Calculations on In2AlGaN4 (P3m1) with GFN1-xTB (tight binding) yield a cell volume per atom of 14.9 Å3/atom.
With DFT (PBEsol), we obtain for cubic cobalt sulfide CoS2 (Pa-3, no. 205) a cell volume per atom of 13.1 Å3/atom. In experiments on CoS2 (Pa-3), the volume is 14.16 Å³/atom (295 K, diffraction).
With DFT (PBE), we obtain for tetragonal ruthenium cobalt nickel silicide Ru2CoNiSi8 (P4mm, no. 99) a cell volume per atom of 14.1 Å3/atom.
With PET-OMat-S (machine-learned potential), we obtain for MnP-type NiGe a cell volume per atom of 13.6 Å3/atom. In the lab, it shows a volume of 13.40 Å³/atom (diffraction).
With SevenNet-0 (machine-learned potential), we obtain for monoclinic In5AlN3As3 (Cm, no. 8) (uniaxially strained by +0.75% along [010]) a cell volume per atom of 20.8 Å3/atom.
Calculations on Mg4MnRh (P6222) with DFT (PBE) yield a cell volume per atom of 19.2 Å3/atom.
With PBE+U, we obtain for cubic zirconium vanadium fluoride ZrVF6 (Fm-3m, no. 225) a cell volume per atom of 17.7 Å3/atom. In experiments on ZrVF6 (Fm-3m), the volume is 16.74 Å³/atom (diffraction).
With DFT (PBE), we obtain for fcc Ru a cell volume per atom of 13.8 Å3/atom. In experiments on Ru (P63/mmc), the volume is 13.57 Å³/atom (diffraction).
With DFT (PBEsol), we obtain for tetragonal cesium strontium vanadium oxide Cs2SrV4O12 (P4/mmm, no. 123) (under 1.5 GPa) a cell volume per atom of 17.9 Å3/atom. In the lab, Cs2SrV4O12 (P4/mmm) at ambient pressure shows a volume of 18.41 Å³/atom (diffraction).
With rigid-ion Morse (force field), we obtain for tetragonal strontium calcium zirconium oxide SrCaZr2O6 (P4/mmm, no. 123) a cell volume per atom of 14.2 Å3/atom.
With PET-OMat-S (machine-learned potential), we obtain for LaBiTi2O6 (P4/mmm) (at 4 GPa) a cell volume per atom of 12.3 Å3/atom.
Calculations on orthorhombic magnesium iron fluoride Mg3FeF8 (Cmmm, no. 65) with MACE-MPA-0 (machine-learned potential) yield a cell volume per atom of 11.8 Å3/atom.